Computed values

DFT-PBE run on Pb2TeS [#166], +1.5% isotropic strain within the (0001) plane (remark: without LO-TO splitting) finished: top zone-centre optical mode = 155 cm^-1
DFT-PBE run on wurtzite InP [P63mc] finished: mass density = 4.573 g cm⁻³, average nearest-neighbor distance ⟨d_NN⟩ = 2.579 angstrom, lattice constant a = 4.208 angstrom, unit cell dimension c = 6.904 angstrom, mean bond length between the In site and its 4 nearest neighbours = 2.581 angstrom; vs measured: InP (F-43m): density = 4.81 g/cm³; InP (P63mc): a = 4.142, c = 6.801 Å (nanostructure, X-ray diffraction)
SevenNet-l3i5 (machine-learned potential) run on barium titanate [#38], +1.2% isotropic strain within the (100) plane finished: E_strained − E_unstrained = 1.217 meV/atom, average in-plane stress (σ_xx + σ_yy)/2 (tensile > 0) = 1.147 GPa
r2SCAN+rVV10 run on h-boron nitride, uniaxial strain ∥ [1-100]: -1% finished: theoretical energy band gap = 4.12 eV; vs measured: unstrained BN (hexagonal, P63/mmc): band gap = 6.4 eV (approximate)
DFT-PBE run on InGaO3 [P63/mmc] finished: effective mass of electrons = 0.18 m_e
LAK run on Li7VO6 (lithium vanadium oxide) [#146] finished: theoretical energy band gap = 2.30 eV
DFT-r2SCAN run on PdAu [R-3m], +2.25% biaxial strain in the (10-10) plane finished: near-Fermi-level density of states (DOS, window half-width ≈ 0.2 eV) = 0.572 states/eV per atom, average Fermi velocity = 5.615 10⁵ m/s
PBE+U run on TlMnZr2F11 [C2/m] finished: lattice constant a = 9.707 angstrom, b-axis length = 7.338 angstrom, unit cell dimension c = 7.870 angstrom, ∠(a, c) of the conventional cell = 115.1 °
PET-OMat-S (machine-learned potential) run on Sb2CoFeO6 [#146] finished: elastic stiffness constant C44 = 27.01 GPa
DFT-PBE run on GeSiC2 [#186], at the lattice parameters of TiSiC2 finished: hole eff. mass (directional harmonic avg.) = 0.577 m_e
DFT-r2SCAN run on Pd5AlI2, sheet finished: electron work function = 4.59 eV
revPBE+D3(BJ) run on GaAl3As4 [Cm], +4.5% shear strain between [001] and [010] finished: effective mass of electrons = 0.14 m_e